DFT results

crystal & symmetry & case & expt. & functional & remark & result \\
\hline
RbK5F6 & C2/m & - & - & HSEsol & - & calculated band gap 8.06 eV \\
InGa$_{2}$P$_{2}$As & - & thin film exposing the (100) face, about 8 Å thick (on the ordered crystal's own axes) & - & DFT (PBE) & - & electron affinity 3.87 eV \\
velikite (Cu$_{2}$HgSnS$_{4}$) & - & neutral S-on-Sn antisite defect (S$_{\mathrm{Sn}}$), 32-atom cell, from the pure elements & - & SCAN & doubtful: it includes the strain energy of another functional's geometry & defect formation energy 3.14 eV \\
Ni$_{2}$FePt & P4/mmm & - & - & RPBE & - & density of states within about 0.4 eV of the Fermi level 0.813 states/eV per atom; spin polarisation near the Fermi level -52.55 %; largest spin moment on one atom 2.982 μB \\
RuCuAl2 & P4/mmm & (110) surface, 6.5 Å film & - & DFT (PBE) & - & density of states within about 0.2 eV of the Fermi level 0.435 states/eV per atom \\
Pt$_{3}$SSe$_{5}$ & P31m & free-standing 2D crystal, 3 layers & - & hybrid DFT (HSE06) & - & calculated smallest direct gap 0.319 eV \\
ScGaN$_{2}$ & P3m1 & - & - & hybrid DFT (HSE06) & - & calculated smallest direct gap 3.431 eV \\
ZnCd3P8 & C222 & - & - & PET-OMAD-S (machine-learned potential) & - & transverse speed of sound in a polycrystal 2.540 km/s; elastic Debye temperature 306.3 K \\
bismuth monophosphide & R3m & (11-20) slab, 12.2 Å film & - & DFT (PBEsol) & - & electron affinity 4.39 eV \\
Na2AgIn3S6 & C2/m & Sb substituting for S (site 2 of 2), 1 in 18 & - & DFT (PBE) & - & calculated widest gap near the Fermi level 0.486 eV; calculated gap between filled and empty levels 0.000 eV \\
YAlO3 & R-3c & - & - & DFT (LDA) & - & calculated smallest direct gap 5.077 eV \\
SrBiO$_{2}$Cl & Cmcm & - & band gap = 3.5 eV (powder) & r2SCAN+D3(BJ) & - & calculated smallest direct gap 3.989 eV \\
Sn3GeO8 & P2/m & neutral O vacancy (site 2 of 4), 24-atom cell, from the pure elements & - & LAK & doubtful: it includes the strain energy of another functional's geometry & defect formation energy 4.89 eV \\
TiSeTe & P-3m1 & neutral Ti vacancy (V$_{\mathrm{Ti}}$), under +1% of biaxial strain in the (0001) plane (on the ordered crystal's own axes), 24-atom cell, from the pure elements & - & optB88-vdW & doubtful: it includes the strain energy of another functional's geometry & defect formation energy 3.34 eV \\
aurostibite (gold diantimonide) & - & (001) slab, 6.7 Å film & bulk AuSb2 (Pa-3): band gap = 0 eV (a metal, no gap) & DFT (PBEsol) & - & calculated band gap 0.00 eV \\
NaLi$_{2}$Sb & P6$_{3}$mc & - & - & MACE-MPA-0+D3(BJ) (machine-learned potential) & - & bulk modulus 32 GPa \\